DFT results

zircon-type yttrium chromate(V)
functional: r²SCAN+U
volume: 13.2 Å3/atom
measured: volume = 13.17 Å³/atom (diffraction)

α-thorium dicarbide
functional: r2SCAN
volume: 15.7 Å3/atom
measured: volume = 14.69 Å³/atom (diffraction)